Calculated properties

r²SCAN+D3(BJ) predicts that C8H18N2O4 (C2/m, no. 12) (at 2 GPa) has a lattice parameter along the a axis of 13.26 angstrom, a lattice constant b of 6.382 angstrom, a c of 5.595 angstrom, a mass per unit volume of 1.481 g/cm^3, a mean NN distance of 1.116 angstrom and a shortest H nearest-neighbour distance of 1.058 angstrom. When C8H18N2O4 (C2/m) is measured, a = 13.17, b = 7.182, c = 5.798 Å (single crystal, 298 K, single-crystal X-ray diffraction, on the paper's own axes).

DFT-PBEsol gives C4Mo2SiZr (P3m1, no. 156) (+1% biaxial strain in the (11-20) plane) a volume per atom of 12.8 Å³/atom.

DFT-HSE06 gives CaGe2S3 (P-3m1, no. 164) a K0 of 66 GPa.

DFT-HSE06 predicts that S2Sb4SeTe3 (Imm2, no. 44) (remark: doubtful: it includes the strain energy of another functional's geometry) has a heat of formation of 0.11 eV atom⁻¹.